Computed values

1. indium aluminum nitride In2AlN3 [P-3m1]: PET-OMAD-S (machine-learned potential) cell volume per atom 11.1 Å³ per atom
2. In2BAlN4 [I-4]: SevenNet-l3i5 (machine-learned potential) cell volume per atom 11.5 Å³ per atom
3. rock-salt VN [Fm-3m]: DFT (LDA) cell volume per atom 8.3 Å³ per atom; vs experiment: volume 8.79 Å³/atom (diffraction)
4. barium strontium zirconium oxide BaSrZr2O6 [P4/mmm], biaxially strained by +0.75% in the (001) plane: DFT-PBE cell volume per atom 15.0 Å³ per atom
5. Ba2AgSb [Fm-3m], +1% biaxial strain in the (110) plane: DFT (r2SCAN) cell volume per atom 36.8 Å³ per atom
6. GaBAsP [R3m], uniaxial strain ε = +0.75% along [1-100]: rev-vdW-DF2 cell volume per atom 17.2 Å³ per atom
7. lanthanum gallium oxide LaGaO3 [Imma], uniaxial strain ε = +1.5% along [001]: PBE+D3 cell volume per atom 12.2 Å³ per atom; vs experiment: unstrained LaGaO3 (Pnma): volume 11.74 Å³/atom (diffraction)
8. AlInGa4As6 [Cm], +2.4% biaxial strain in the (001) plane: MACE-MPA-0 (machine-learned potential) cell volume per atom 25.5 Å³ per atom
9. strontium titanium bismuth oxide Sr2TiBiO6 [P4/mmm]: optB88-vdW cell volume per atom 14.4 Å³ per atom
10. Si3C [R3m], uniaxial strain ε = -1% along [0001]: DFT-PBEsol (remark: doubtful: the k-mesh, or the interpolation on it, may be too coarse) cell volume per atom 14.2 Å³ per atom
11. GeHfCSn [R3m]: DFT-PBEsol cell volume per atom 19.4 Å³ per atom
12. chromium telluride Cr2Te3 [P-31c], biaxially strained by +3% in the (0001) plane: CHGNet 0.3.0 (machine-learned potential) cell volume per atom 26.2 Å³ per atom; vs experiment: unstrained Cr2Te3 (P-31c): volume 24.27 Å³/atom (diffraction)